Calculated properties

PBEsol run on Ni4MgGe (space group P-6m2, hexagonal) finished: lattice constant a = 4.046 Å, unit cell dimension c = 4.965 Å, ρ_calc = 7.825 g cm⁻³, average nearest-neighbor distance = 2.374 Å, smallest first-neighbour distance of magnesium = 2.336 Å, longest Mg–neighbour distance in the first coordination sphere = 2.653 Å
GFN1-xTB (tight binding) run on In3Ga4P7 (space group R3m, rhombohedral) (remark: without LO-TO splitting) finished: highest Γ-point phonon frequency = 379 cm-1
LDA run on MoSSe (space group P-6m2), +3.6% biaxial strain in the (0001) plane (remark: doubtful: the gap is so narrow that the bands may be crossed or inverted) finished: calculated minimum direct energy gap = 0.556 eV
PBEsol run on KLaAu4O8 (space group I-4) finished: mean atomic volume = 14.0 A^3/atom
PET-OMAD-S (machine-learned potential) run on Cu3PSe4 (space group Pmn2_1, orthorhombic), biaxially strained by -1% in the (100) plane finished: mean atomic volume = 19.7 A^3/atom; vs expt.: unstrained Cu3PSe4 (Pmn21): volume = 20.45 Å³/atom (diffraction)
B3PW91 run on wurtzite InP (space group P6_3mc, hexagonal) finished: calculated minimum direct energy gap = 1.481 eV; vs expt.: InP (P63mc): band gap = 1.42 eV (nanostructure, 300 K, photoluminescence)
r2SCAN run on alpha-Si3N4, uniaxial [1-100] strain of -3% finished: mean atomic volume = 10.3 A^3/atom; vs expt.: unstrained Si3N4 (P31c): volume = 10.49 Å³/atom (diffraction)
EAM (force field) run on Co9Pt2Pd (space group P4/mmm, tetragonal) finished: lowest zone-centre optic mode frequency (negative when imaginary) = 74.00 cm-1
PBEsol run on PbSrTi2O6 (space group Fm-3m) (remark: doubtful) finished: hole eff. mass (directional harmonic avg.) = 1.349 m_0
PBE+U run on Ba2YFe3O8 (space group P4/mmm, tetragonal) finished: formation energy per atom = -2.57 eV/atom
PET-OMat-S+D3(BJ) (machine-learned potential) run on rhombohedral InSe, +1.6% axial strain along [11-20] at fixed cross-section finished: strain energy E_s = 1.485 meV atom⁻¹, uniaxial tensile stress (negative in compression) = 0.993 GPa
PBEsol run on Ge5Si9 (space group R3m, rhombohedral), biaxially strained by -0.5% in the (10-10) plane finished: unit cell dimension c = 66.42 Å, ρ_calc = 3.518 g cm⁻³, average nearest-neighbor distance = 2.365 Å, smallest first-neighbour distance of germanium = 2.382 Å, longest Ge–neighbour distance in the first coordination sphere = 2.439 Å, strain perpendicular to the (10-10) plane = 0.275 %